formula, symmetry, system, functional, remark, result, observed
zirconium pentatelluride, -, nanosheet, r2SCAN meta-GGA, -, lattice constant a 4.050 Å; lattice constant b 13.83 Å; mean distance to the nearest neighbour 2.889 Å; height between the outermost atoms 5.427 Å; shortest distance from Zr to its first shell of neighbours 2.975 Å; longest distance from Zr to its first shell of neighbours 3.002 Å, -
ZnCd2MgO4, Cm, -, DFT (PBEsol), -, volume 14 Å³ per atom, -
CoIrSi2, P21, +0.5% biaxial strain in the (001) plane, DFT (PBEsol), -, longest distance from Co to its first shell of neighbours 2.882 Å; strain normal to the (001) plane -0.605 %, -
PbSiCSn, P3m1, -, DFT (PBE), -, density of states within about 0.2 eV of the Fermi level 0.327 states/eV per atom, -
dipraseodymium trioxide, P-3m1, -, LAK, -, formation energy -3.8 eV per atom, "formation enthalpy = -1810 kJ/mol (powder, 298.15 K, assessed solution calorimetry)"
chalcopyrite magnesium silicon nitride, I-42d, +1.6% uniaxial strain along [001], DFT (PBE), -, "energy relative to the unstrained cell 0.740 meV/atom; uniaxial stress, positive in tension 1.449 GPa", -
caesium hexafluorogermanate, Fm-3m, -, DFT (PBE), -, formation energy -2.8 eV per atom, -
Sb2Te3, -, "sheet, -1.5% biaxial strain in its plane", MACE-MPA-0+D3(BJ) (machine-learned potential), -, "energy relative to the unstrained cell 2.912 meV/atom; mean in-plane stress, positive in tension -1.015 N/m", -
platinum monosilicide, Fm-3m, -, DFT (PBE), doubtful: it includes the strain energy of another functional's geometry, energy relative to the Pnma structure 340.4 meV/atom, -
α-stannous selenide, -, +1.5% uniaxial strain along [010], rev-vdW-DF2, -, volume 27 Å³ per atom, unstrained SnSe (Fm-3m): volume = 27.27 Å³/atom (diffraction)
Hg6S2SeTe3, Cm, -, MACE-MPA-0+D3(BJ) (machine-learned potential), -, volume 31 Å³ per atom, -
dicalcium nitride hydride, P-3m1, +3% shear strain between [11-20] and [1-100], DFT (PBE), doubtful, lowest optical phonon at the zone centre (negative if imaginary) 140.8 cm⁻¹, -
RuCo7, Im-3m, -, DFT (PBEsol), -, formation energy 0.2 eV per atom, -
Ga8TeSe7, P3m1, -, PBE+D3(BJ), -, computed band gap 0.5 eV, -
lithium aluminum tetrafluoride, Cmmm, -, MS2, doubtful: it includes the strain energy of another functional's geometry, formation energy -3.2 eV per atom, -
ScInN2, P3m1, -, SCAN, -, volume 15 Å³ per atom, -
H2MnO2, C2/m, +1% uniaxial strain along [100], rev-vdW-DF2, -, "largest spin moment on one atom 4.468 μB; energy relative to the unstrained cell 0.077 meV/atom; uniaxial stress, positive in tension 0.893 GPa", "unstrained H2MnO2 (P-3m1): ordered moment = 4.95 μB (for Mn, at a low temperature)"
YRbOTe, Pmm2, "-2.25% biaxial strain in the (001) plane, other dimensions held", HSE06 hybrid DFT, -, computed smallest direct gap 0.872 eV, -
Al7ScN8, Pm, -, DFT (PBE), -, mean distance from the Sc site to its 4 nearest neighbours 2.047 Å, -
Ni2FeMn, Pmmm, +0.75% biaxial strain in the (010) plane, MACE-MPA-0 (machine-learned potential), -, volume 12 Å³ per atom, -
HfTiO4, Pc, -0.5% biaxial strain in the (010) plane, DFT (PBEsol), -, longest distance from Ti to its first shell of neighbours 2.166 Å; strain normal to the (010) plane 0.503 %, -
PdCuAu, P2/m, -, DFT (PBE), -, density of states at the Fermi level 0.323 states/eV per atom, -
Pt2SeTe3, Pm, -, r2SCAN+rVV10, doubtful: it includes the strain energy of another functional's geometry, formation energy -0.4 eV per atom, -
potassium hexabromoselenate(IV), Fm-3m, +2% uniaxial strain along [111], DFT (PBE), doubtful, mean electron effective mass 0.40 electron masses, -
CZSiS, Pmn21, -3.6% biaxial strain in the (001) plane, DFT (PBEsol), doubtful, energy relative to the unstrained cell 25.55 meV/atom, -
NaAgBr2, P3m1, -, r2SCAN meta-GGA, -, hole mass (harmonic mean over directions) 1.158 m_e, -
SnAuNi2, Cmcm, -, vdW-DF-C09, -, density of states within about 0.2 eV of the Fermi level 0.540 states/eV per atom, -
SnZrPbBaO6, P4mm, -, SevenNet-0 (machine-learned potential), -, lowest optical phonon at the zone centre (negative if imaginary) -63.84 cm⁻¹, -
SnTiS2Se2, -, "nanosheet, on the lattice of HfSnS2Se2", rev-vdW-DF2, doubtful, work function 6.2 eV, -
ZrHfC2, R-3m, -1.2% uniaxial strain along [1-100], DFT (PBE), -, "density of states within about 0.2 eV of the Fermi level 0.148 states/eV per atom; energy relative to the unstrained cell 2.429 meV/atom; uniaxial stress, positive in tension -4.973 GPa", -
SnHgCu2Se4, I-4, -, SevenNet-l3i5 (machine-learned potential), -, volume 26 Å³ per atom, SnHgCu2Se4 (I-42m): volume = 24.25 Å³/atom (diffraction)
VTi3O8, Cmmm, started as Cmmm (form 1), DFT-LDA, -, largest spin moment on one atom 0.780 μB, -